Simulation summary

EAM (force field) predicts that TaW in Cmmm (-3% uniaxial strain along [010]) has an atomic volume of 17 Å³ per atom. PBE+D3(BJ) predicts that trigonal TiSeTe in No. 164 has an atomic volume of 24 Å³ per atom. PET-MAD-S 1.6 (machine-learned potential) gives cubic Sr2TiSnO6 in No. 225 (-1% biaxial strain in the (001) plane) an atomic volume of 12 Å³ per atom. SevenNet-l3i5 (machine-learned potential) predicts that rhombohedral CaSnF4 in No. 166 has an atomic volume of 15 Å³ per atom. DFT-PBE predicts that rhombohedral Bi in R-3m has an atomic volume of 37 Å³ per atom. In the lab, it shows a volume of 35.38 Å³/atom (diffraction). DFT-PBEsol predicts that CuNiSe2 in P3m1 (-2% biaxial strain in the (0001) plane) has an atomic volume of 18 Å³ per atom. DFT-PBEsol predicts that monoclinic MnPd in No. 12 (at 6 GPa) has an atomic volume of 14 Å³ per atom. Measurements on MnPd (P4/mmm) at ambient pressure find a volume of 14.84 Å³/atom (diffraction). GFN1-xTB (tight binding) predicts that 4H-germanium carbide has an atomic volume of 12 Å³ per atom. DFT-PBE gives Ge3SSeTe in Cm an atomic volume of 24 Å³ per atom. rev-vdW-DF2 gives InB3N2P2 in P-6m2 an atomic volume of 15 Å³ per atom. DFT (r2SCAN) predicts that orthorhombic Pb3Sn2O7 in No. 63 has an atomic volume of 15 Å³ per atom. MACE-MPA-0+D3(BJ) (machine-learned potential) predicts that rhombohedral NaBiZr2O6 in No. 146 has an atomic volume of 14 Å³ per atom. EAM (force field) gives ZrAuPb2 in P4/nmm (remark: doubtful: it relaxed to a cell whose proportions differ from the given one's by over 8%) an atomic volume of 27 Å³ per atom. PET-OMat-S (machine-learned potential) predicts that L12 MnPt3 in No. 221 (at 6 GPa) has an atomic volume of 15 Å³ per atom. When MnPt3 (Pm-3m) at ambient pressure is measured, the volume is 14.80 Å³/atom (diffraction). CHGNet 0.3.0 (machine-learned potential) predicts that hexagonal V3S4 (trivanadium tetrasulfide) in No. 176 has an atomic volume of 17 Å³ per atom. Measurements on it find a volume of 16.91 Å³/atom (170 K, diffraction). LAK gives tetragonal Ba2RuTaO6 in No. 123 an atomic volume of 14 Å³ per atom.